Simulation summary

| Formula | Space group | Case | Functional | Remark | Result | expt. |
|---|---|---|---|---|---|---|
| NaNbS3 | R3c | - | r²SCAN | - | formation energy -1.11 eV/atom | - |
| Sc3AlN4 | P4/mmm | +1.2% uniaxial strain along [110] | PBEsol | - | volume 10.6 Å³/atom | - |
| L12 LaPb₃ | - | - | PBEsol | doubtful: the k-mesh, or the interpolation on it, may be too coarse | density of states within about 0.2 eV of the Fermi level 0.699 states/eV per atom; mean Fermi velocity 4.961 10⁵ m/s | - |
| Sc₂Ga₂As₃N | I4/mmm | - | r²SCAN | - | volume 17.8 Å³/atom | - |
| ZrTiSe4 | I-4m2 | - | PBEsol | - | volume 23.5 Å³/atom | ZrTiSe4 (P2/m): volume 23.13 Å³/atom (diffraction) |
| w-indium nitride | - | -1% biaxial strain in the (11-20) plane | LDA | - | theoretical band gap 0.00 eV | unstrained InN (P63mc): band gap 0.7 eV (approximate) |
| WMoS4 | Cm | - | GLLB-SC | - | hole mass (harmonic mean over directions) 0.730 m_e | - |
| TaNbO5 | Pmc21 | -3% uniaxial strain along [100] | HSE06@PBE | - | theoretical band gap 3.82 eV | - |
| TiSiO₄ (titanium orthosilicate) | P2 | +1.5% uniaxial strain along [001] | r2SCAN+D3(BJ) | - | energy relative to the unstrained cell 0.387 meV/atom; uniaxial stress, positive in tension 0.600 GPa | - |
| Cs2ZnBr4 | Pnma | - | PBE | - | hole mass (harmonic mean over directions) 1.186 m_e | - |
| LaAl₂Ge₂ | P3̄m1 | - | PBEsol | - | lattice constant a 4.274 Å; lattice constant c 6.948 Å; density 5.108 g/cm³; mean distance to the nearest neighbour 2.659 Å; shortest distance from Al to its first shell of neighbours 2.551 Å; longest distance from Al to its first shell of neighbours 2.568 Å | a = 4.297, c = 7.013 Å (powder, X-ray diffraction) |
| ZrTi₂Si₂Ge | Cmmm | - | PBEsol | - | density of states within about 0.2 eV of the Fermi level 0.548 states/eV per atom | - |
| In₃AlSb₃As | Pm | +1.2% uniaxial strain along [010] | PBE | - | volume 33.1 Å³/atom | - |
| HfZrN₂ | P4/mmm | - | PBE | - | volume 11.9 Å³/atom | - |
| AlSn | P6̄m2 | - | r²SCAN | - | density of states within about 0.2 eV of the Fermi level 0.356 states/eV per atom | - |
| AlV | P4/mmm | - | PET-OMat-S (machine-learned potential) | - | elastic constant C11 296.8 GPa; elastic constant C12 24.24 GPa; elastic constant C13 99.02 GPa; elastic constant C33 225.3 GPa; elastic constant C44 111.2 GPa | - |
| ZrPtS₂Se₂ | P3m1 | - | PBE+D3(BJ) | - | lattice constant a 3.674 Å; lattice constant c 11.22 Å; density 6.434 g/cm³; mean distance to the nearest neighbour 2.535 Å; shortest distance from Pt to its first shell of neighbours 2.505 Å; longest distance from Pt to its first shell of neighbours 2.509 Å | - |
| Hf₃Zr | Pmm2 | +2.4% biaxial strain in the (010) plane, other dimensions held | WC | - | density of states within about 0.2 eV of the Fermi level 0.837 states/eV per atom; mean Fermi velocity 3.361 10⁵ m/s | - |
| rock salt hafnium carbide | Fm3̄m | - | PW91 | - | volume 12.6 Å³/atom | - |
| B33 HfPt | - | - | PET-MAD-S 1.6 (machine-learned potential) | - | volume 18.6 Å³/atom | HfPt (Pm-3m): volume 16.85 Å³/atom (diffraction) |
| SiCO₄ | P2₁ | - | HSE06@PBE | - | theoretical smallest direct gap 8.473 eV | - |
| κ-Fe₃AlC | - | -2.25% biaxial strain in the (110) plane, other dimensions held | PBEsol | - | mean distance to the nearest neighbour 1.973 Å; shortest distance from Fe to its first shell of neighbours 1.815 Å; longest distance from Fe to its first shell of neighbours 1.836 Å | - |
| Cs₂O₆BrCl | Cm | - | WC | - | theoretical band gap 4.00 eV | - |
| BaPbSn₂O₆ | P4/mmm | +1.6% uniaxial strain along [110] | HSE06@PBE | - | theoretical smallest direct gap 3.398 eV | - |
| Ga₄TeSeS₂ | P3m1 | - | PET-OMAD-S+D3(BJ) (machine-learned potential) | without LO-TO splitting | highest zone-center phonon frequency 334 cm-1 | - |
| Si₃H | - | 2D form, +2% biaxial strain in its plane | LDA | - | electron affinity 4.14 eV | - |
| CuSnO₂ | P4mm | - | PBE+D3(BJ) | doubtful | density of states within about 0.2 eV of the Fermi level 0.382 states/eV per atom | - |
| Au2PdSn | P-6m2 | - | PBEsol | - | density of states within about 0.2 eV of the Fermi level 0.473 states/eV per atom; Drude plasma energy (mean over directions) 6.360 eV; Drude plasma energy (in the basal plane) 6.477 eV; Drude plasma energy (along c) 6.119 eV; resistivity times mean free path, ρλ (mean over directions) 10.49 10⁻¹⁶ Ω m²; resistivity times mean free path, ρλ (in the basal plane) 10.51 10⁻¹⁶ Ω m² | - |
| theta-CuGa2 | P4/mmm | - | PBE | - | density of states within about 0.2 eV of the Fermi level 0.272 states/eV per atom; mean Fermi velocity 11.03 10⁵ m/s | - |
| La2Ni5Cu5 | Amm2 | - | PET-OMat-S (machine-learned potential) | - | formation energy -0.26 eV/atom | - |
| SrTiPt₂Ga₂ | Imm2 | - | PBEsol | - | volume 19.2 Å³/atom | - |
| wurtzite cadmium selenide | P6₃mc | - | r²SCAN | - | elastic constant C33 82.31 GPa; elastic constant C44 12.85 GPa; Poisson's ratio (Hill average) 0.369; longitudinal speed of sound in a polycrystal 3.615 km/s; transverse speed of sound in a polycrystal 1.645 km/s; elastic Debye temperature 179.8 K | C33 83.55 GPa (hexagonal, single crystal, 298 K), C44 13.4 GPa, Poisson's ratio 0.38 (polycrystal, 295 K, from pulse-echo speeds of sound), longitudinal speed of sound 3.57 km/s (single crystal, low temperature, resonant Brillouin scattering), transverse speed of sound 1.622 km/s (polycrystal, 295 K, ultrasonic pulse-echo), Debye temperature 181 K |